formula  space group  case  theory  remark  result  expt.
orthorhombic CrMg2SO8  Amm2  -  DFT-PBEsol  -  cell volume per atom 11.6 Å³/atom  -
trigonal Sc2BN3  P-3m1  -  DFT (r2SCAN)  doubtful: the cell is unstable against strain in DFT  elastic stiffness coefficient c11 105.3 GPa; elastic stiffness coefficient c12 468.4 GPa; elastic stiffness coefficient c13 115.5 GPa; elastic stiffness coefficient c33 494.4 GPa; elastic stiffness coefficient c44 -50.93 GPa  -
TiNbCN  Cm  -1.5% biaxial strain in the (001) plane  DFT (r2SCAN)  -  unit-cell parameter a 13.30 Å; lattice parameter b 3.037 Å; lattice parameter c 6.244 Å; calculated density 6.767 g/cc; average nearest-neighbor distance ⟨dNN⟩ 2.133 Å; shortest Ti–neighbor distance in the first coordination shell 2.096 Å  -
zinc-blende AlP  F-43m  +3% biaxial strain in the (111) plane, other dimensions held  GFN1-xTB (tight binding)  -  total energy per atom referenced to zero strain 18.32 meV/atom; ⟨σ∥⟩ (tension positive) 4.335 GPa  -
orthorhombic ordered Zr0.5Ti0.5Si  Cmmm  -  PET-OMAD-S (machine-learned potential)  without LO-TO splitting  highest optical phonon frequency at Γ 358 1/cm  -
orthorhombic NbZrHf2O8  Pmm2  -  DFT-PBEsol  doubtful: it includes the strain energy of another functional's geometry  enthalpy of formation -3.31 eV/atom  -
monoclinic Al2GaIn3N6  Cm  under biaxial strain of +2% in the (100) plane, other dimensions fixed  PBE+D3  -  conduction-band effective mass 0.11 mₑ  -
ScInN2  R-3m  -  DFT-PBE  -  calculated E_gap 1.03 eV  -
tetragonal GaRbH4  I-4m2  +1.5% shear, axes [001] and [110]  DFT (LDA)  -  harmonic average of the effective mass of holes over crystal directions 0.860 mₑ; total energy per atom referenced to zero strain 0.019 meV/atom; stress in shear 0.029 GPa  -
trigonal GaIn2N3  P3m1  +4.5% shear, axes [1-100] and [0001]  GFN1-xTB (tight binding)  -  total energy per atom referenced to zero strain 2.787 meV/atom; stress in shear 1.255 GPa  -
monoclinic SnHfZrPb3O9  Pm  uniaxial strain ∥ [100]: -0.5%  PET-OMat-S (machine-learned potential)  -  cell volume per atom 14.6 Å³/atom  -
rhombohedral InScCdO4  R3m  -  PBE0  -  calculated E_gap 3.26 eV  -
monoclinic ordered Cd0.5Hg0.5ClBr  P2_1/m  -  PET-OMat-S+D3(BJ) (machine-learned potential)  -  bulk elastic modulus 18 GPa  -
Ga4Al4P7As  P3m1  +1% uniaxial strain along [0001], other dimensions held  PBE+D3  -  harmonic average of the effective mass of holes over crystal directions 0.280 mₑ  -
InBSF4  F-43m  -  DFT-PBEsol  -  cell volume per atom 12.5 Å³/atom  -
Li2RhGa  F-43m  -  DFT-PBEsol  -  cell volume per atom 13.2 Å³/atom  volume 13.72 Å³/atom (diffraction)
tetragonal ordered CdSe0.25S0.75  P4/mmm  -  DFT-PBEsol  doubtful  average DOS within approximately ±0.2 eV of the Fermi level 0.083 states/eV per atom  -
rocksalt GdN  -  -  DFT-PBEsol  -  magnetic moment 3.50 μ_B/atom  saturation moment per atom 3.3 μB (0 K)
KMgP  P4/nmm  -4.5% biaxial strain in the (110) plane  DFT-PBE  -  static dielectric constant 10.9  -
monoclinic SnZnO3  C2/m  -  PBE+D3  -  calculated smallest direct gap 0.905 eV  SnZnO3 (R-3): optical gap 3.7 eV (at an unstated temperature, by optical absorption)
orthorhombic Ga2Rh5As  Pbam  under biaxial strain of +1.5% in the (100) plane, other dimensions fixed  DFT-PBEsol  doubtful  total energy per atom referenced to zero strain 8.928 meV/atom  -
rhombohedral GeSb2STe3  R3m  -  rev-vdW-DF2  -  cell volume per atom 28.9 Å³/atom  -
trigonal MoTiC  P31m  -  DFT-PBEsol  -  average DOS within approximately ±0.2 eV of the Fermi level 0.605 states/eV per atom  -
NbWMo2S8  Pmm2  -3% uniaxial strain along [100]  DFT-PBE  doubtful  average DOS within approximately ±0.4 eV of the Fermi level 0.234 states/eV per atom  -